formula	symmetry	case	functional	remark	calculated band gap E_g [eV]	measured
ordered Sc0.75Al0.25N	No. 166	-	DFT (r2SCAN)	-	0.62	-
GaAl3O6	R-3	-	HSE06@PBE	-	6.45	GaAl3O6 (alloy, R-3c): band gap = 7.88 eV (film, XPS energy-loss onset)
Cd4SiS6	No. 9	+1.5% shear, axes [010] and [001]	PBE+D3(BJ)	-	1.54	unstrained Cd4SiS6 (monoclinic, Cc): band gap = 2.75 eV
PbSi5N8	No. 82	constrained to the GeSi5N8 lattice	DFT-PBE	-	2.58	-
Co2Ni3Si10	No. 139	-	DFT-PBEsol	-	0.00	-
BaSrRuPbO6	I-4	-	DFT-PBEsol	-	0.00	-
NbRu3Al2	No. 164	-	DFT (LDA)	-	0.00	-
wurtzite AlSb	No. 186	-	GW (G0W0 from PBE)	-	1.63	AlSb (F-43m): band gap = 1.63 eV (300 K, bulk)
BaCdAsF	No. 129	under uniaxial strain of +3% in the [001] direction, other dimensions fixed	DFT (LDA)	-	0.93	-
CaCN2	No. 166	-	PBE0@PBE	-	5.60	-
Cs3TaO8	I-42m	+3% biaxial strain in the (110) plane, other dimensions held	HSE06@PBE	-	5.26	-
LiMg2O4	Imma	-	DFT-PBE	-	0.00	-
fcc Ca	No. 225	-	PBE+D3	-	0.00	band gap = 0 eV (fcc, a metal, no gap)
Na2TaNbO6	No. 123	biaxially strained by -2% in the (001) plane	HSE06@PBE	-	3.61	-
ScIn2GaO6	No. 187	-	GW (G0W0 from PBE)	-	2.88	-
K2CdSiSe4	No. 82	under uniaxial strain of +1.5% in the [110] direction, other dimensions fixed	HSEsol	-	2.74	-
baddeleyite-type TiO2	P21/c	-	HSE03	-	3.42	TiO2 (phase not stated): band gap = 3.2 eV (bulk)
LaAgOS	No. 156	P = 1.5 GPa	LAK	doubtful: this method may have relaxed the cell to another structure than the given one	0.39	-
CrPtS4	No. 10	-	RPBE	-	0.00	-
MgZn2O3	No. 44	(001) biaxial strain, ε_∥ = +1.6%, ε_⊥ = 0	DFT-PBEsol	-	1.37	MgZn2O3 (alloy, P63mc): band gap = 3.99 eV (film, optical transmission)
Sn6BiAs3	No. 166	-	PBE+D3(BJ)	-	0.00	-
RuCo2NiSi8	C2/m	-	revPBE	-	0.00	-
wurtzite CdS	No. 186	biaxially strained by -2.4% in the (0001) plane	DFT-PBEsol	-	0.90	unstrained CdS (greenockite, P63mc): band gap = 2.4 eV
BaZnBiF	No. 129	-	HSE03	-	0.00	-